Computed values

Crystal  Space group  Case  measured  Functional  Remark  Result
cubic InYb  Pm-3m  neutral interstitial Xe (Xe_i), 32-atom supercell  -  r2SCAN  -  largest shift of a host atom 0.968 Å
tetragonal W4VSi3  I4/mcm  (101) surface plane, 8.6 Å thick film  -  PBEsol  -  surface energy 2.7 J/m2
orthorhombic Ni3Y2  Cmce  (110) surface plane, 6.6 Å thick film  -  HSE06  doubtful: it includes the strain energy of another functional's geometry  surface energy 1.5 J/m2
Ti3C  Immm  -  -  PBEsol  -  density of states within about 0.2 eV of the Fermi level 0.938 states/eV per atom; mean Fermi velocity 2.231 10⁵ m/s
monoclinic Mo3Ti5C2N2  C2  B-on-C substitution (BC) (next to 3 Mo and 3 Ti), 1-in-6 replacement  -  PBEsol  -  substitution energy 0.7 eV
trigonal PbSrK2Ge2O7  P3  -  -  r2SCAN  -  density 4.459 g/cm³; mean distance to the nearest neighbour 1.977 Å; lattice constant a 5.792 Å; lattice constant c 8.078 Å; mean distance from Pb to its 3 nearest neighbours 2.221 Å; mean distance from Sr to its 3 nearest neighbours 2.323 Å
cubic VHf3C4  Pm-3m  Ta-on-Hf substitution (Ta_Hf), 1-in-12 replacement  -  SOGGA  -  density of states within about 0.4 eV of the Fermi level 0.337 states/eV per atom
hexagonal AgF  P6_3/mmc  (10-10) surface plane, 10.6 Å thick film  -  PET-MAD-S 1.6 (machine-learned potential)  -  surface energy 0.4 J/m2
orthorhombic Sn2CdS3  Imm2  nanosheet, 1 ML  -  mBEEF  -  electron affinity 3.4 eV
tetragonal CuHfSi2  P4/nmm  (100) surface plane, 7.3 Å thick film  -  PBEsol  -  density of states within about 0.2 eV of the Fermi level 0.576 states/eV per atom
tetragonal Ti3CrC2N2  P4mm  -  -  HSE06  -  density of states within about 0.4 eV of the Fermi level 0.152 states/eV per atom; largest spin moment on one atom 2.462 μB
tetragonal Rh5Y4Sr  P4/mmm  (110) surface plane, 7.2 Å thick film  -  PBEsol  -  surface energy 1.3 J/m2
monoclinic Sc5Si6  P2/m  Zr-on-Sc substitution (ZrSc) (site 2 of 3), 1-in-20 replacement  -  PET-MAD-S 1.6 (machine-learned potential)  -  substitution energy -0.3 eV
triclinic AlCu5Pt4  P-1  (001) surface plane, 11.5 Å thick film  -  HSE06  -  theoretical band gap 0.0 eV
In3ZrHf2  -  thin (010)-oriented layer, approximately 13 Å in thickness, {110}-oriented in the parent tetragonal frame, cadmium in place of the outermost indium  -  PBEsol  -  work function 4.0 eV
hexagonal RuLaMg  P-62m  -  -  HSE06  doubtful: it includes the strain energy of another functional's geometry  formation energy -0.2 eV/atom
hexagonal Mg2Ba2Sb2O  P6_3/mmc  neutral Ba vacancy (VBa) (3-fold site), 42-atom supercell, referenced to the pure elements  -  PBEsol  -  formation energy 4.4 eV
tetragonal AuZr4As  P4/mcc  Ti-on-Zr substitution (TiZr), 1-in-16 replacement  -  r²SCAN+D3(BJ)  -  density of states within about 0.4 eV of the Fermi level 0.733 states/eV per atom
tetragonal InAgSe2  -  Co-on-In substitution (CoIn), 1-in-8 replacement  -  PBEsol  -  net spin moment of the cell 2.001 μB; largest spin moment on one atom 1.648 μB
tetragonal CuIr2O6  P4_2/mnm  -  -  HSE06  -  density of states within about 0.4 eV of the Fermi level 0.360 states/eV per atom
orthorhombic MoPAs  Cmc2_1  (010) surface plane, 17.2 Å thick film  -  r2SCAN  -  density of states within about 0.2 eV of the Fermi level 0.260 states/eV per atom
orthorhombic Al6NiRu3  Amm2  -  -  PBEsol  -  theoretical band gap 0.0 eV
M-YTaO4  C2/c  -  b = 10.931 Å (powder X-ray diffraction, on the paper's own axes); YTaO4 (phase not stated): density = 7.5 g/cm³ (Nb-activated phosphor)  r2SCAN  -  lattice constant a 6.995 Å; lattice constant b 10.97 Å; lattice constant c 5.066 Å; density 7.513 g/cm³; mean distance to the nearest neighbour 1.965 Å; β of the conventional cell 130.6 °
tetragonal Li2CsBr3  P-4m2  I-on-Br substitution (IBr) (4-fold site), 1-in-24 replacement  -  DD-PBE0  -  theoretical widest gap near the Fermi level 7.068 eV; theoretical gap between filled and empty levels 7.068 eV
cubic AgAuScY  F-43m  -  -  r2SCAN  -  lattice constant a 7.007 Å
trigonal AgAuF6  P312  Cu-on-Ag substitution (CuAg), 1-in-6 replacement  -  HSE06  -  substitution energy -0.1 eV
perovskite NiGdO3  Pnma  -  -  HSE06  -  largest spin moment on one atom 6.934 μB
trigonal TeAsCl  P3m1  nanosheet, 1 ML  -  rVV10  -  mean electron effective mass 0.16 m_e
MgCu2SnSe4  P-42m  -  -  r2SCAN  doubtful: the average over energy may be far from the value at the Fermi level itself, and can even change the other way  density of states within about 0.4 eV of the Fermi level 0.206 states/eV per atom
trigonal ordered Zr0.5Ti0.5NbN2  P3m1  S-on-N substitution (SN) (next to 3 Nb and 3 Ti), 1-in-16 replacement  -  PBEsol  -  density of states within about 0.4 eV of the Fermi level 0.325 states/eV per atom
rhombohedral Ti3VC3N  R3m  -  -  vdW-DF-cx  -  theoretical band gap 0.0 eV
monoclinic Al5Co2Rh2Ru  P2/m  -  -  PET-OMat-S (machine-learned potential)  -  bulk modulus 185 GPa